GGA-PBE predicts that NaTa3N5 (Cmcm, No. 63) has a heat of formation of -0.95 eV/atom.
r²SCAN predicts that NiZnP (Pnma) has a heat of formation of -0.28 eV/atom.
r²SCAN gives famatinite Cu3SbS4 a heat of formation of -0.31 eV/atom. When it is measured, the formation enthalpy is -248 kJ/mol (powder, 298 K, EMF).
r²SCAN+rVV10 predicts that WSeBr (P-1, No. 2) has a heat of formation of -0.48 eV/atom.
r²SCAN+rVV10 gives BaGaSnH (P3m1, No. 156) a heat of formation of -0.65 eV/atom.
r²SCAN predicts that Ti5SiSb2 (I4/mcm, No. 140) has a heat of formation of -0.70 eV/atom.
r²SCAN+rVV10 gives K4CaI6 (R-3c, No. 167) a heat of formation of -1.73 eV/atom.
r²SCAN gives Ca3BN3 (P6_3/m, No. 176) a heat of formation of -1.19 eV/atom.
r²SCAN predicts that BaBiO2Cl (Cmcm, No. 63) has a heat of formation of -2.24 eV/atom.
r²SCAN predicts that BaPt (Cmcm, No. 63) has a heat of formation of -0.85 eV/atom.
r²SCAN predicts that SrCaTi2O6 (Pmn2_1, No. 31) has a heat of formation of -3.44 eV/atom.
r²SCAN gives Pd2TiAl (P6_3/mmc, No. 194) (ISPIN = 1) a heat of formation of -0.72 eV/atom.
r²SCAN gives KNaO (Pnma, No. 62) a heat of formation of -1.25 eV/atom.
r²SCAN predicts that ScVGe (I4/mmm, No. 139) has a heat of formation of -0.65 eV/atom.
r²SCAN gives CuZn2ScS4 (R3m, No. 160) a heat of formation of -1.15 eV/atom.
r²SCAN+rVV10 predicts that ordered CaTe0.5Se0.5 (P4/mmm, No. 123) has a heat of formation of -2.10 eV/atom.